We ran PET-OMAD-S (machine-learned potential) on Ti₂Pt₂GePb (R3m) and found that its volume is 18.8 Å³/atom.
When ordered Cd₀.₇₅Hg₀.₂₅S (R3m) is calculated with DFT-HSE06, the computed minimum direct energy gap is 1.443 eV.
When PbTe2 (I4/mcm) is calculated with DFT-r2SCAN, the lattice constant a is 7.051 Å, the lattice constant c is 8.160 Å, the ρ is 7.570 g/cm³, the average nearest-neighbour interatomic distance is 2.988 Å and the mean Pb–neighbor distance (8 nearest neighbors) is 3.405 Å.
We ran DFT (LDA) on PbCd3Se2S2 (C2) (+1.5% shear strain between [001] and [010]) and found that its computed VBM–CBM gap is 1.30 eV.
When Zr₂TiPt (P4/mmm) is calculated with DFT-HSE06, the density of states N(E) averaged over approximately E_F ± 0.2 eV is 0.691 states/eV per atom and the Fermi-surface average of v_F is 4.673 10⁵ m/s.
As measured, unstrained CaWO4 (I41/a) has a volume of 13.04 Å³/atom (298 K, diffraction). We ran MACE-MPA-0 (machine-learned potential) on scheelite calcium tungstate (ε_[001] = +1%, uniaxial) and found that its volume is 13.8 Å³/atom.
We ran DFT-r2SCAN on TaVN2 (Pmma) and found that its formation energy is -1.09 eV per atom.
When FeAuF6 (R-3) is calculated with DFT-PBEsol (remark: doubtful: two programs disagree under PBEsol), the volume is 14.7 Å³/atom.
In experiments on PbTe (Fm-3m), the volume is 33.60 Å³/atom (diffraction). We ran DFT-r2SCAN on zinc-blende lead telluride (F-43m) and found that its volume is 48.3 Å³/atom.
We ran DFT-HSE06 on TiPdSn (P63/mmc) and found that its volume is 17.3 Å³/atom.
We ran DFT-PBEsol on Mg₅CdS₆ (C2/m) and found that its lowest optical phonon frequency at Γ (imaginary shown as negative) is 99.56 cm^-1, its κ_l,avg (300 K) is 4.702 W/m·K and its direction-averaged lattice contribution to the thermal conductivity at 300 K with every element isotopically pure is 4.758 W/m·K.
When La₅AgS₈ (F-43m) is calculated with DFT (LDA), the computed VBM–CBM gap is 2.05 eV.
When ZnO (P63mc) is measured, the volume is 11.80 Å³/atom (diffraction). When zinc oxide (I4/m) is calculated with DFT-r2SCAN, the volume is 14.0 Å³/atom.
We ran PET-OMat-S (machine-learned potential) on SrPdMnSi₂ (F222) and found that its volume is 17.7 Å³/atom.
We ran MACE-MPA-0 (machine-learned potential) on TlSb₂O₄Br (P4/mmm) and found that its lowest optical phonon frequency at Γ (imaginary shown as negative) is 40.16 cm^-1.
When CsZn₄BiAs₂ (P4/mmm) (pressure: 1.5 GPa) is calculated with DFT-r2SCAN, the density of states N(E) averaged over approximately E_F ± 0.2 eV is 0.076 states/eV per atom.